DFT results

When CdAs$_{2}$O$_{6}$ (cadmium metaarsenate) in P$\bar{3}$1m (ε$_{biax}$ = +2% in the (0001) plane) is calculated with GGA-PBEsol, the computed smallest direct gap is 1.974 eV. When Li5TiNAs2 in P4/mmm is calculated with r²SCAN, the volume is 14 Å³ per atom. We ran MACE-MPA-0 (machine-learned potential) on Zr$_{2}$BiKO$_{6}$ in Fm$\bar{3}$m and found that its formation energy is -2.5 eV per atom. When half-Heusler SnPtTi (ε$_{biax}$ = +3% in the (001) plane) is calculated with GGA-PBE, the volume is 21 Å³ per atom. Measurements on unstrained SnPtTi (F-43m) find a volume of 19.48 Å³/atom (diffraction). When MoW$_{3}$Se$_{8}$ in Pmm2 is calculated with PBE+D3(BJ), the volume is 20 Å³ per atom. We ran r²SCAN on Nb3AsP2 in Fdd2 and found that its formation energy is -1.0 eV per atom. When WPtS3Te in P3m1 is calculated with PBE+D3(BJ), the density of states within about 0.2 eV of the Fermi level is 0.526 states/eV per atom. We ran GGA-PBE on Ga$_{2}$InN$_{3}$ in I$\bar{4}$m2 and found that its volume is 13 Å³ per atom. When Cu$_{2}$Au in P$\bar{3}$m1 (-1% axial strain in the [0001] direction) is calculated with revPBE, the density of states within about 0.2 eV of the Fermi level is 0.294 states/eV per atom, the mean Fermi velocity is 10.89 10⁵ m/s, the energy relative to the unstrained cell is 0.590 meV/atom and the uniaxial stress, positive in tension is -1.461 GPa. We ran GGA-PBE on zinc-blende indium nitride (ε$_{biax}$ = +1% in the (111) plane) and found that its lattice constant a is 5.062 Å, its density is 6.598 g/cm³, its mean distance to the nearest neighbour is 2.185 Å, its shortest distance from In to its first shell of neighbours is 2.185 Å, its longest distance from In to its first shell of neighbours is 2.194 Å and its strain normal to the (111) plane is -0.625 %. In experiments on unstrained InN (3C, F-43m), a = 4.98 Å (298 K). In experiments on unstrained InN (cubic, F-43m), the density is 6.97 g/cm³ (X-ray). We ran GGA-PBEsol on a sheet of TiSSe and found that its formation energy is -1.2 eV per atom. We ran HSEsol on a sheet of PtSe2 (+1% uniaxial strain in its plane, at right angles to a shortest lattice vector, other dimensions held) and found that its computed smallest direct gap is 2.129 eV.